DFT results

## Sr2BN2F [Pnma]
r2SCAN+rVV10 results
K_0: 76 GPa

## Ruddlesden-Popper Ba2ZrO4 [I4/mmm, tetragonal]
derived from the RPA on formation and cohesion (on r2SCAN's orbitals) results
RPA formation energy per O atom: -5.93 eV

## NiSO4 [Cmcm, orthorhombic]
HSE06 hybrid DFT results
E (HSE06): 137 GPa
shear modulus (HSE06): 56 GPa
bulk modulus: 86.6 GPa

## double perovskite Ba2ScSbO6
r2SCAN+rVV10 results
net magnetic moment μ: 0.00 μB/atom

## MnOs3 [P63/mmc, hexagonal], (10-10) slab
r2SCAN meta-GGA results
WF: 4.77 eV

## In2AsP [P-4m2]
r2SCAN+rVV10 results
volume per atom: 26.8 Å3/atom

## CuMg2GaS4 [I-42m, tetragonal]
HSE06 hybrid DFT results
calculated band gap E_g: 3.00 eV

## Zr4MoC4 [I4/m]
r2SCAN meta-GGA results
formation energy from the elements: -0.77 eV/atom

## EuZnGe [P63/mmc, hexagonal], (10-12) slab
r2SCAN meta-GGA results
surface energy per unit area: 0.94 J m-2

## Hf2Zn3 [Cmcm, orthorhombic]
r2SCAN meta-GGA results
volume per atom: 17.1 Å3/atom

## inverse Heusler Fe2CoAl, (210) slab
r2SCAN meta-GGA results
surface energy per unit area: 2.33 J m-2

## Ge2AsS2 [C2/m]
rev-vdW-DF2 results
crystallographic density D_x: 3.94 g/cm³
energy relative to competing phases: 157 meV per atom
total DOS at the Fermi energy: 0.20 per eV per atom

## Li2InAlTe4 [I-4, tetragonal]
r2SCAN+rVV10 results
volume per atom: 31.1 Å3/atom

## CaGeTe2 [P4/mmm, tetragonal]
r2SCAN meta-GGA results
calculated lowest direct bandgap: 0.78 eV

## CaHgZn2Te4 [I-42m]
r2SCAN+rVV10 results
volume per atom: 33.2 Å3/atom

## Ba3(BO3)2 [R-3c, rhombohedral]
r2SCAN meta-GGA results
crystallographic density D_x: 4.98 g/cm³
energy relative to competing phases: 7 meV per atom
crystal binding energy relative to isolated atoms: 6.25 eV/atom

## Sr3Pd4As4 [Pmmm, orthorhombic]
r2SCAN meta-GGA results
K_0: 81 GPa

## Ca2PF [Pmmn, orthorhombic], (011) slab
r2SCAN meta-GGA results
surface energy per unit area: 0.80 J m-2

## anti-Ruddlesden–Popper Ba4As2O [I4/mmm]
r2SCAN+rVV10 results
volume per atom: 32.5 Å3/atom

## Co21Sn2B6 [Fm-3m]
r2SCAN meta-GGA results
net magnetic moment μ: 0.92 μB/atom
measured: saturation moment per atom = 0.514 μB (tau (Cr23C6 type), per Co atom, extrapolated to 0 K and infinite field)

## half-Heusler LiAlGe
r2SCAN meta-GGA results
formation energy from the elements: -0.37 eV/atom

## Rb2KAlO3 [Cmme, orthorhombic]
r2SCAN meta-GGA results
crystallographic density D_x: 3.74 g/cm³
energy relative to competing phases: 16 meV per atom
crystal binding energy relative to isolated atoms: 4.18 eV/atom

## ZrP2 [Pnma, orthorhombic]
r2SCAN meta-GGA results
volume per atom: 16.9 Å3/atom
measured: volume = 16.69 Å³/atom (diffraction)

## ScInTe3 [Cmc21, orthorhombic]
r2SCANh results
net magnetic moment μ: 0.00 μB/atom